First-principles data

1. B2Al6N4Sb3As [Cm]: DFT-r2SCAN near-Fermi-level density of states (DOS, window half-width ≈ 0.4 eV) 0.170 states/eV per atom
2. Pb4ZnSe5 [R-3m]: DFT-r2SCAN directional harmonic mean hole mass ⟨1/mh*⟩⁻¹ 0.152 m_e
3. V4C2GaSn [P-6m2]: MACE-MPA-0 (machine-learned potential) formation energy -0.46 eV per atom
4. Mg2Cd3AuCu2 [C222]: DFT-r2SCAN near-Fermi-level density of states (DOS, window half-width ≈ 0.2 eV) 0.225 states/eV per atom
5. LaCoAs [I41md]: r2SCAN+rVV10 formation energy -0.88 eV per atom
6. Lu3MnFeSb3O14 [R-3m], on the lattice of La3MnFeSb3O14: PBEsol+DMFT largest persistent d-electron local moment in the paramagnet 4.861 μB, maximum instantaneous local moment of a d shell 4.875 μB
7. Pd2Si [P-62m], -3% biaxial strain in the (11-20) plane: PET-OMAD-S (machine-learned potential) volume per atom 13.7 Å3/atom [lab value: unstrained Pd2Si (P-62m): volume 13.94 Å³/atom (diffraction)]
8. Ti3Co7 [C2/m]: MACE-MPA-0 (machine-learned potential) bulk modulus B 186 GPa